First-principles data

## zinc-blende indium(III) phosphide, +1% (001) biaxial strain
PET-OMAD-S+D3(BJ) (machine-learned potential) results
lowest q = 0 optical phonon frequency ν_opt (minus sign if imaginary): 302.5 cm^-1

## Sc2NbSbO8 (Cm, no. 8)
r2SCAN results
atomic volume: 13.7 Å³/atom

## NbMoCSi (R3m, no. 160)
LDA results
remark: doubtful: it includes the strain energy of another functional's geometry
E_f: -0.30 eV atom⁻¹

## double perovskite Cs2CuBiCl6 (Fm-3m, no. 225)
HSE06 results
theoretical minimum direct band gap: 3.135 eV

## antimony sulfide, atomically thin sheet
WC results
electron affinity: 5.18 eV

## CoNi2Cu (P2/m, no. 10)
MACE-MPA-0 (machine-learned potential) results
remark: without LO-TO splitting
highest-frequency Γ mode without LO–TO splitting: 278 cm^-1

## Cs2CdSeSO6 (R-3m), R-3m order with 0% unlike pairs
r2SCAN results
D_calc: 4.835 g/cc
⟨dNN⟩: 1.971 Å
cell length a: 5.758 Å
lattice parameter c: 42.00 Å

## corundum-type indium(III) oxide (R-3c, no. 167)
r²SCAN+D4 results
remark: doubtful: it includes the strain energy of another functional's geometry
E_f: -1.91 eV atom⁻¹
experiment: formation enthalpy -925.92 kJ/mol, or -1.9193 eV/atom (α, 298 K)

## beta-Mg3As2 (P-3m1)
LDA results
elastic stiffness coefficient c33: 98.26 GPa
elastic stiffness coefficient c44: 29.56 GPa
Hill-averaged Poisson ratio: 0.301
longitudinal wave speed cL in a polycrystal: 5.203 km/s
transverse wave speed cT in a polycrystalline solid: 2.775 km/s
Debye temperature derived from elastic moduli: 336.7 K

## magnesium silicon nitride (P3m1, no. 156)
SevenNet-l3i5 (machine-learned potential) results
atomic volume: 11.2 Å³/atom

## wurtzite CdTe (P63mc)
LDA results
atomic volume: 33.6 Å³/atom
experiment: CdTe (F-43m): volume 34.01 Å³/atom (diffraction)

## InGaAlSb3 (Imm2, no. 44), -1% uniaxial strain parallel to [001]
PBEsol results
longest Ga–X distance (X = first-shell neighbor): 2.672 Å
strain averaged over the two transverse directions: 0.341 %

## nickel (Im-3m, no. 229)
SevenNet-0 (machine-learned potential) results
structural energy difference ΔE relative to the fcc phase: 72.81 meV/atom

## Mg2CdZnS4 (P4mm, no. 99)
PBE results
E_f: -0.93 eV atom⁻¹

## Y2Fe2AlSb (Amm2)
PBEsol results
magnetic moment per atom: 0.41 μB per atom

## Ti3VSi2Ge2 (Pmmm, no. 47), +1.6% (001) biaxial strain
PBE results
E(ε) − E(0): 3.260 meV/atom
mean in-plane stress (negative in compression): 2.240 GPa

## PbAl2HfO6 (P4/mmm)
MACE-MPA-0 (machine-learned potential) results
bulk modulus B0: 170 GPa

## Ga5AlP5As (Cm, no. 8)
r²SCAN+rVV10 results
remark: doubtful
electron effective mass: 0.26 mₑ

## SiGe2Sb4 (P2_1/m, no. 11)
rSCAN results
remark: doubtful: it includes the strain energy of another functional's geometry
E_f: 0.34 eV atom⁻¹

## SnGe3O8 (Cmmm, no. 65), -1.5% uniaxial strain parallel to [001]
PBE results
remark: without LO-TO splitting
highest-frequency Γ mode without LO–TO splitting: 776 cm^-1

## Fe6Co (C2/m, no. 12), -1.5% uniaxial strain parallel to [001]
PBE results
atomic volume: 11.4 Å³/atom

## TiAgAl2 (P4/mmm)
PBE results
elastic stiffness coefficient c13: 84.22 GPa
elastic stiffness coefficient c33: 149.9 GPa
elastic stiffness coefficient c44: 73.94 GPa
Hill-averaged Poisson ratio: 0.270
longitudinal wave speed cL in a polycrystal: 5.916 km/s
transverse wave speed cT in a polycrystalline solid: 3.321 km/s

## hafnium titanate (F-43m, no. 216)
PBE results
D_calc: 2.929 g/cc
⟨dNN⟩: 1.841 Å
cell length a: 8.700 Å
mean distance between the titanium site and the 4 closest atoms: 1.820 Å
experiment: HfTiO4 (Pbcn): density 7.21 g/cm³

## PdAu3 (I4/mmm, no. 139), +1.5% uniaxial strain parallel to [001]
r2SCAN results
cell length a: 4.098 Å
lattice parameter c: 8.045 Å
D_calc: 17.14 g/cc
⟨dNN⟩: 2.871 Å
minimum first-shell distance around Pd: 2.871 Å
longest Pd–X distance (X = first-shell neighbor): 2.898 Å